Measurements on unstrained Al2O3 (corundum, R-3c) find a highest zone-centre phonon of 751 cm⁻¹ (ceramic, Raman backscattering). When theta-aluminum oxide (+2.4% uniaxial strain parallel to [100]) is calculated with r²SCAN (remark: without LO-TO splitting), the highest Γ-point phonon frequency is 849 1/cm.

We ran MACE-MPA-0 (machine-learned potential) on FeVF6 in R-3 ((0001) plane strained biaxially by +2%, remaining dimensions unchanged) (remark: without LO-TO splitting) and found that its highest Γ-point phonon frequency is 506 1/cm.

We ran PBEsol+D3(BJ) on GaCuLi2F6 in C2/m (remark: without LO-TO splitting) and found that its highest Γ-point phonon frequency is 581 1/cm.

When NiCoLaAs2 in I-4m2 (-3% uniaxial strain parallel to [001]) is calculated with HSE (remark: doubtful; without LO-TO splitting), the highest Γ-point phonon frequency is 219 1/cm.